Simulation summary

Calculations on Ag4PdNiSn2 (space group P-4m2) (+4.5% shear strain between [001] and [110]) with SCAN (remark: doubtful) yield a density of states at the Fermi level of 0.397 states/eV per atom.
With PW91, we obtain for hexagonal Fe2Cu2InAl (space group P-6m2, hexagonal) (at 2.5 GPa) a density of states at the Fermi level of 0.999 states/eV per atom, a spin polarisation near the Fermi level of -64.77 % and a largest spin moment on one atom of 2.272 μB.
Calculations on VSSe (space group P-3m1) with PBE+D3(BJ) yield a density of states at the Fermi level of 0.285 states/eV per atom, a spin polarisation near the Fermi level of -22.57 % and a largest spin moment on one atom of 0.692 μB.
With r2SCAN, we obtain for YNbC2 (space group R-3m) a density of states at the Fermi level of 0.153 states/eV per atom and a mean Fermi velocity of 5.410 10⁵ m/s.
With PBE, we obtain for CaGa5 (space group F-43m) a density of states at the Fermi level of 0.596 states/eV per atom.
Calculations on Cd2SbI (space group P-6m2) (at 0.5 GPa) with WC yield a density of states at the Fermi level of 0.375 states/eV per atom and a mean Fermi velocity of 6.242 10⁵ m/s.
With LDA, we obtain for rhombohedral ZrTaC2 (space group R-3m, rhombohedral) a density of states at the Fermi level of 0.291 states/eV per atom and a mean Fermi velocity of 7.688 10⁵ m/s.
Calculations on monoclinic Pt2CoNiSi4 (space group Pm, monoclinic) with PBE yield a density of states at the Fermi level of 0.293 states/eV per atom.
With PBE, we obtain for tetragonal Pb2BiTaO6 (space group P4/mmm, tetragonal) a density of states at the Fermi level of 0.161 states/eV per atom.
With optB88-vdW, we obtain for fcc Ir a density of states at the Fermi level of 1.003 states/eV per atom, a mean Fermi velocity of 7.515 10⁵ m/s, a shear modulus (Hill average) of 210.4 GPa, a Young's modulus (Hill average) of 524.2 GPa, an elastic constant C11 of 568.4 GPa and an elastic constant C12 of 230.9 GPa. Experiment gives it a shear modulus of 209 GPa (fcc), a Young's modulus of 530 GPa, a C11 of 580 GPa (single crystal, 300 K) and a C12 of 242 GPa (single crystal, 300 K).
Calculations on orthorhombic HfTiN2 (space group Pmmn, orthorhombic) (at 4.5 GPa) with LDA yield a density of states at the Fermi level of 0.293 states/eV per atom.
Calculations on tetragonal SrHf3O6 (space group P4/mmm, tetragonal) with PBE+U yield a density of states at the Fermi level of 0.544 states/eV per atom.
With PBEsol, we obtain for trigonal Sn2Si3Ge4C (space group P3m1, trigonal) (at 2 GPa) (remark: doubtful: the k-mesh, or the interpolation on it, may be too coarse) a density of states at the Fermi level of 0.258 states/eV per atom.
Calculations on orthorhombic Au4PbSnP4 (space group Amm2, orthorhombic) (at 4 GPa) with vdW-DF-cx yield a density of states at the Fermi level of 0.344 states/eV per atom.
Calculations on tetragonal Al3Sn (space group I4/mmm, tetragonal) with PBEsol yield a density of states at the Fermi level of 0.413 states/eV per atom and a mean Fermi velocity of 12.96 10⁵ m/s.
With PBEsol, we obtain for fcc Al a density of states at the Fermi level of 0.397 states/eV per atom, a mean Fermi velocity of 15.09 10⁵ m/s, a shear modulus (Hill average) of 40.16 GPa, a Young's modulus (Hill average) of 105.0 GPa, an elastic constant C11 of 137.1 GPa and an elastic constant C12 of 67.69 GPa. In experiments on it, the shear modulus is 26.2 GPa (fcc), the Young's modulus is 69 GPa (bulk), the C11 is 107 GPa (face-centred cubic, literature experiment) and the C12 is 60.9 GPa (fcc, single crystal).